chalcopyrite AlCuTe2, temperature: 600, carriers: electrons, doping: 19
functional: r2SCAN's bands with HSE06's correction to the gap (with spin-orbit coupling)
calculated SOC-corrected band gap: 2.09 eV
measured: AlCuTe2 (I-42d): band gap 2.18 eV (single crystal, 80 K, absorption edge from transmission and reflection)